DFT results

| Compound | Space group | Case | experiment | Theory | Remark | Result |
|---|---|---|---|---|---|---|
| HgP2(001) | P4_32_12 | 9.8 Å slab | - | DFT (LDA) | - | computed energy band gap 1.34 eV |
| SrCaNiZn | R3m | V_Zn^0, pure-element reservoirs, 28-atom supercell | - | SevenNet-l3i5 (machine-learned potential) | - | energy of formation 0.99 eV |
| YHf4Co5 | P4/mmm | - | - | hybrid DFT (HSE06) | - | density of states N(E) averaged over approximately E_F ± 0.2 eV 0.314 states/eV per atom; spin polarisation near the Fermi level 54.61 %; max. atomic spin moment m_s 1.663 μB |
| SrPtCu4 | P-6m2 | Au_Cu (6-fold site), on 1 of 24 sublattice sites | - | DFT (PBEsol) | - | substitutional energy -0.48 eV |
| ordered CdSiAs0.5P1.5 | C2 | - | - | DFT (r2SCAN) | - | static dielectric constant κ 12.5 |
| Mg2YAu | Cmcm | (100) surface, 10.9 Å film | - | PET-OMAD-S (machine-learned potential) | - | γ_surf 1.05 J/m2 |
| HfZr4C5 | I4/mmm | (110) surface, 9.3 Å film | - | HISS | - | computed energy band gap 0.00 eV |
| Pd14AuBi | P4/mmm | H_i^0, 32-atom host supercell | - | DFT (r2SCAN) | - | density of states N(E) averaged over approximately E_F ± 0.4 eV 1.235 states/eV per atom |
| Au5Cu3Sn8 | P3m1 | Al_Sn (site 6 of 8), on 1 of 24 sublattice sites | - | DFT (r2SCAN) | - | substitutional energy -0.10 eV |
| Ta2VFe | Pm-3m | - | - | TM | - | density of states N(E) averaged over approximately E_F ± 0.4 eV 0.781 states/eV per atom |
| ordered Ge0.1875Si0.8125 | C2 | V_Ge^0 (site 2 of 2), 48-atom host supercell | - | hybrid DFT (HSE06) | - | computed occupied-unoccupied gap 0.166 eV |
| Ga6P5Sb | Cm | - | - | DFT (PBEsol) | doubtful | effective mass of electrons 0.25 m₀ |
| NaInGe2O6 | C2/c | - | - | HISS | - | computed width of the largest electronic gap close to E_F 5.487 eV; computed occupied-unoccupied gap 5.487 eV |
| Zr6CoAs2 | P31m | neutral Co interstitial, 27-atom cell, from the pure elements | - | BEEF-vdW | doubtful: it includes the strain energy of another functional's geometry | energy of formation 1.46 eV |
| RbSb | P2_12_12_1 | - | volume = 42.17 Å³/atom (diffraction) | hybrid DFT (HSE06) | - | cell volume per atom 43.8 Å³/atom |
| Mg3Zr4 | P63/m | (0001) surface, 7.5 Å film | - | HSE03 | doubtful: it includes the strain energy of another functional's geometry | γ_surf 1.33 J/m2 |